Computed values

1. orthorhombic Na4O9P2Ti (Cmme), +6.75% shear strain between [010] and [100]: DFT-r2SCAN theoretical band-gap energy 3.3 eV
2. rhombohedral O6Sc3Y (R3): DFT-PBE volume per atom 12 Å3/atom
3. rhombohedral ordered CdS0.5Se0.5 (R3m), +1.5% biaxial strain in the (0001) plane: SevenNet-l3i5 (machine-learned potential) strain energy 3.137 meV per atom, average in-plane stress (tensile positive) 1.187 GPa
4. hexagonal diamond Si, -1.5% biaxial strain in the (0001) plane: revPBE volume per atom 20 Å3/atom [observed: unstrained Si (Fd-3m): volume 20.02 Å³/atom (300 K, diffraction)]
5. monoclinic S4SnV (P2/m), -1.5% biaxial strain in the (100) plane: PBE+D3(BJ) (remark: not the ground state) magnetic moment 0.0 μ_B/atom
6. orthorhombic H2LiN (Pccn): vdW-DF-C09 heat of formation -0.7 eV atom⁻¹ [observed: H2LiN (I-4): formation enthalpy -179.5 kJ/mol (powder, 298.15 K, National Bureau of Standards selected thermochemical value)]
7. tetragonal ordered InP0.5As0.5 (P-4m2): AM05 heat of formation -0.2 eV atom⁻¹
8. cubic Al4FeHgO8 (F-43m): DFT-PBE (remark: doubtful) density of electronic states g(E) within roughly 0.4 eV on either side of the Fermi level 0.203 states/eV per atom, DOS spin polarization near E_F -97.70 %